Experimentally, LaRu3B2 (P6/mmm) has a volume of 13.63 Å³/atom (diffraction). Calculations on hexagonal LaRu₃B₂ (space group P6/mmm) with DFT (r2SCAN) yield a cell volume per atom of 13.6 Å³/atom.

Calculations on CuGaS₂ grown in a hydrogen ambient (10^−1.5 bar, 950 °C, anion share 1, Cu share 1) with Be at a doping level of 10^17.5 cm⁻³ and given a post-growth anneal at 375 °C with HSE (33% exact exchange) defect energies with mass action (remark: hydrogen from H2 or its compound with the anion, whichever gives it the lower chemical potential) yield a common logarithm of the compensating charge per cubic centimetre of 17.38 and a supersaturation of the dopant of -0.814 eV.